Computed values

At the HSE06 level, tetragonal ordered Ga₀.₅Al₀.₅N (P4/mmm) (at 3 GPa) shows a theoretical smallest direct gap of 3.842 eV. According to DD-RSH-CAM, cubic Li₃SbSe₄ (P-43m) has a theoretical smallest direct gap of 4.066 eV. According to HSE06, LiVTe2 (P63/mmc) (+2% biaxial strain in the (0001) plane, other dimensions held) has a theoretical smallest direct gap of 0.469 eV, an energy relative to the unstrained cell of 7.351 meV/atom and a mean in-plane stress, positive in tension of 2.700 GPa. At the SCAN0 level, wurtzite cadmium(II) sulfide (P6₃mc) ([1-100] axis strained uniaxially by +1%) shows a theoretical smallest direct gap of 2.996 eV. Experiment gives unstrained CdS (P63mc) a band gap of 2.42 eV (bulk). At the DSH level, Rb4KH5 (R-3m) (-2% biaxial strain in the (0001) plane) shows a theoretical smallest direct gap of 5.851 eV. According to rev-vdW-DF2, monoclinic ordered CaTiSn₀.₅Si₀.₅O₅ (C2) (+2.25% (010) biaxial strain) has a theoretical smallest direct gap of 2.814 eV. At the mBJ level, tetragonal ordered Ge₀.₇₅Si₀.₂₅ (P-4m2) (+3% strain along [001], no Poisson relaxation) shows a theoretical smallest direct gap of 1.088 eV. According to DD-RSH-CAM, tetragonal MgSnP₂ (I-42d) ([110] axis strained uniaxially by +2.4%) has a theoretical smallest direct gap of 2.026 eV. At the HSE06 level, orthorhombic CaMgC₃ (Pmn2₁) shows a theoretical smallest direct gap of 2.558 eV. At the r2SCANh level, PbZnSSe (P3m1) shows a theoretical smallest direct gap of 2.181 eV. According to LDA, B4PAsSb2 (Amm2) (+1.5% biaxial strain in the (010) plane) has a theoretical smallest direct gap of 0.748 eV. According to HSEsol, Sc2S2O6ClF (Pm) has a theoretical smallest direct gap of 5.474 eV. According to r²SCAN, Fe2GaV (Fm-3m) (-2.25% biaxial strain in the (001) plane) (remark: doubtful: the gap is so narrow that the bands may be crossed or inverted) has a theoretical smallest direct gap of 0.364 eV. According to N12-SX, cubic aluminium antimonide (ε_biax = +2.4% in the (110) plane, all other strains zero) has a theoretical smallest direct gap of 1.885 eV. As measured, unstrained AlSb (F-43m) has a smallest direct gap of 2.22 eV. According to r2SCAN0, orthorhombic ordered MgS₀.₆Se₀.₂Te₀.₂ (Imm2) (at 2 GPa) has a theoretical smallest direct gap of 3.934 eV. According to r²SCAN, Sr2AuP (Fm-3m) has a theoretical smallest direct gap of 1.265 eV. According to vdW-DF3-opt1, Al2SSe2 (Imm2) (on the lattice of Ga2SSe2) has a theoretical smallest direct gap of 2.261 eV. According to LDA, orthorhombic Cs₂HgClBr₃ (Immm) has a theoretical smallest direct gap of 1.940 eV. According to SCAN, orthorhombic caesium iodate (CsIO₃) (Pmn2₁) has a theoretical smallest direct gap of 3.523 eV. In the lab, CsIO3 (R3m) shows a band gap of 4.2 eV (powder). At the r²SCAN level, hexagonal magnesium boronitride (Mg₃BN₃) (P6₃/m) shows a theoretical smallest direct gap of 3.078 eV. According to HSE06, CrGe2 (P6222) (on the lattice of CrSi2) has a theoretical smallest direct gap of 1.467 eV. According to DD-RSH-CAM, thortveitite-type Sc2Ge2O7 (C2/m) (+3% biaxial strain in the (100) plane) has a theoretical smallest direct gap of 7.911 eV. According to GGA-PBEsol, tetragonal ordered CsSr₀.₅Ca₀.₅IBr₂ (I4/mmm) (fixed Cs₂SrMnI₂Br₄ cell) has a theoretical smallest direct gap of 4.228 eV. At the MN15 level, monoclinic ordered FeAl₁.₅Ga₀.₅ (C2) (ε_biax = +1% in the (001) plane, all other strains zero) shows a theoretical smallest direct gap of 2.647 eV. According to HSE06+D3, γ-InSe (R3m) has a theoretical smallest direct gap of 1.222 eV. As measured, InSe (R3m) has a smallest direct gap of 1.35 eV (rhombohedral). At the LDA level, tetragonal Sr₃Ga₂O₆ (I4/mmm) shows a theoretical smallest direct gap of 2.125 eV. According to rVV10, CuC2N3 (Cmcm) (-1% biaxial strain in the (010) plane) (remark: doubtful: it relaxed to a cell whose proportions differ from the given one's by over 8%) has a theoretical smallest direct gap of 2.279 eV. According to rVV10, tetragonal SNF (P-42₁c) (at 2 GPa) has a theoretical smallest direct gap of 3.168 eV. According to HSE06, rhombohedral NaInS₂ (R-3m) has a theoretical smallest direct gap of 3.078 eV. According to DD-RSH-CAM, trigonal Sr₂CaS₃ (P-3m1) has a theoretical smallest direct gap of 4.701 eV. According to PBE0, orthorhombic Na₂GeBr₂Cl₂ (Cmmm) ([010] axis strained uniaxially by +3%) has a theoretical smallest direct gap of 4.559 eV. According to HSE06, chalcostibite copper antimony disulphide ([010] axis strained uniaxially by -2.4%) has a theoretical smallest direct gap of 1.895 eV, an energy relative to the unstrained cell of 3.314 meV/atom and a uniaxial stress, positive in tension of -2.119 GPa. Measurements on unstrained CuSbS2 (orthorhombic chalcostibite, Pnma) find a smallest direct gap of 1.41 eV (powder, UV-VIS-NIR diffuse reflectance).